## CoSn2 in I4/mcm, #140
LDA (VWN) results
density of states within about 0.2 eV of the Fermi level: 0.516 states/eV per atom

## AlB2Mn2 MAB phase, -1% uniaxial strain along [001]
r²SCAN results
density of states within about 0.2 eV of the Fermi level: 0.310 states/eV per atom
spin polarisation near the Fermi level: 56.12 %
largest spin moment on one atom: 0.523 μB
energy relative to the unstrained cell: 1.362 meV/atom
uniaxial stress, positive in tension: -5.079 GPa
expt.: unstrained AlB2Mn2 (Cmmm): ordered moment = 0.71 μB (for Mn, at 1.6 K, by neutron diffraction)

## MoPdTaTi in P4mm, #99, +4.5% shear strain between [100] and [001]
WC results
density of states within about 0.2 eV of the Fermi level: 0.797 states/eV per atom
mean Fermi velocity: 3.374 10⁵ m/s

## ZrTa3Si2 in Fmm2
PBEsol+SOC results
density of states within about 0.2 eV of the Fermi level: 0.603 states/eV per atom

## Br3HgTl in Pm-3m, #221
GGA-PBEsol results
density of states within about 0.2 eV of the Fermi level: 0.161 states/eV per atom

## CrN4RuV2 in P3m1, #156, -1.2% uniaxial strain along [1-100]
DFT-LDA results
density of states within about 0.2 eV of the Fermi level: 0.615 states/eV per atom

## AlBaZn2 in Cmcm, #63
DFT-LDA results
density of states within about 0.2 eV of the Fermi level: 0.515 states/eV per atom

## Ca6In2O in Fm-3m, #225, +1% biaxial strain in the (110) plane
PBEsol+D3(BJ) results
density of states within about 0.2 eV of the Fermi level: 1.062 states/eV per atom

## FeB-type GeZr, at 8 GPa
optB86b-vdW results
density of states within about 0.2 eV of the Fermi level: 0.227 states/eV per atom

## InPd6V in P4/mmm, #123, at 10 GPa
GGA-PBEsol results
density of states within about 0.2 eV of the Fermi level: 0.538 states/eV per atom
largest spin moment on one atom: 0.104 μB
spin polarisation near the Fermi level: 48.05 %

## OSc2Ti in P63/mmc, #194, on the lattice of Sc2ZrO
r²SCAN results
density of states within about 0.2 eV of the Fermi level: 0.931 states/eV per atom

## NiSi2V2Zr in R-3m, #166
r²SCAN results
density of states within about 0.2 eV of the Fermi level: 0.787 states/eV per atom